Compound	Symmetry	System	Functional	Remark	Calculated electronic band gap [eV]	measured
tetragonal ordered Mg$_{0.5}$Cd$_{0.5}$S	P4/mmm, No. 123	-	DFT (PBE)	-	0.20	-
trigonal YLaO$_{3}$	P3m1, No. 156	(11$\bar{2}$0) slab, 7.6 Å film	HSE06@PBE	-	4.27	-
orthorhombic In$_{2}$Te$_{5}$	Cmc2$_{1}$, No. 36	atomically thin sheet, 1 layer	PBE+D3(BJ)	-	1.07	-
monoclinic BiSb$_{3}$Se$_{3}$Te$_{3}$	Cm, No. 8	atomically thin sheet, 2 layers	HSE06@PBE	-	0.67	-
Y3InPN3	P4/mmm	-	DFT (PBEsol)	-	0.00	-
trigonal VZr$_{2}$N$_{3}$	P$\bar{3}$m1, No. 164	(10$\bar{1}$0) slab, 5.4 Å film	DFT (PBE)	doubtful	0.22	-
Ga$_{6}$SeS$_{5}$	-	atomically thin sheet	DFT-LDA	-	2.23	-
monoclinic In$_{5}$AlP$_{3}$As$_{3}$	Pm, No. 6	-	PBE0	-	1.96	-
β-Ge3N4	P63/m	(0001) surface, 4.7 Å film	HSE06@PBE	-	1.25	-
cubic CdS	F$\bar{4}$3m, No. 216	(110) slab, 6.2 Å film	HSE06@PBE	-	2.63	bulk CdS (sphalerite, F-43m): band gap 2.42 eV (298 K)
β-Ga2O3	C2/m	(001) surface, 16.8 Å film	rev-vdW-DF2	-	1.23	bulk Ga2O3 (β, C2/m): optical gap 4.7 eV (single crystal, (001) face, UV transmission)
monoclinic ordered W$_{0.5}$Mo$_{0.5}$S$_{2}$	Cm, No. 8	atomically thin sheet, 2 layers	PBE+D3(BJ)	-	1.27	W0.5Mo0.5S2 (alloy, P63/mmc): band gap 2.2 eV (1 layer, 300 K, scanning tunnelling spectroscopy)
L12 Pt$_{3}$Mn	-	(111) slab, 6.7 Å film	DFT (PBEsol)	-	0.00	-
Na2MgSe2	P-4m2	-	WC	-	2.24	-
tetragonal MoIn$_{2}$O$_{6}$	P4$_{2}$/mnm, No. 136	(001) slab, 19.3 Å film	DFT (PBEsol)	-	0.86	-
trigonal LuLaO$_{3}$	P3m1, No. 156	(11$\bar{2}$0) slab, 5.6 Å film	HSE06 hybrid DFT	-	3.54	LuLaO3 (Pnma): optical gap 5.6 eV (at an unstated temperature, on a single crystal)